First-principles data

IrLi<sub>2</sub>Br<sub>5</sub>Cl (#1) by optPBE-vdW → volume 25 Å³ per atom
Te<sub>4</sub>O<sub>6</sub>ClF<sub>3</sub> (#1) by rev-vdW-DF2 → volume 16 Å³ per atom
Sr4Ca4MgAg3 (P1) by PBEsol → volume 35 Å³ per atom
RuO<sub>2</sub> (#12) by SevenNet-0 (machine-learned potential) → volume 12 Å³ per atom [observed: RuO2 (P42/mnm): volume 10.45 Å³/atom (diffraction)]
Mo<sub>5</sub>V<sub>4</sub> (#139) by PET-MAD-S 1.6 (machine-learned potential) → volume 15 Å³ per atom
TlAuS<sub>2</sub> (#127) by HSE06 → volume 26 Å³ per atom
In<sub>3</sub>Y<sub>2</sub>LaSe<sub>6</sub> (#12) by r²SCAN → volume 30 Å³ per atom
Sn<sub>3</sub>Ag<sub>8</sub> (#12) by PET-MAD-S 1.6 (machine-learned potential) → volume 19 Å³ per atom
Pd<sub>3</sub>Co (#166) by SevenNet-0 (machine-learned potential) → volume 15 Å³ per atom
Zr4Cu3 (I4/mmm) by PBEsol → volume 18 Å³ per atom
Ca2PF (Pmmn) by LDA → volume 20 Å³ per atom
TaW2Al (Immm) by HSE06 (remark: doubtful: it relaxed to a cell whose proportions differ from the given one's by over 8%) → volume 16 Å³ per atom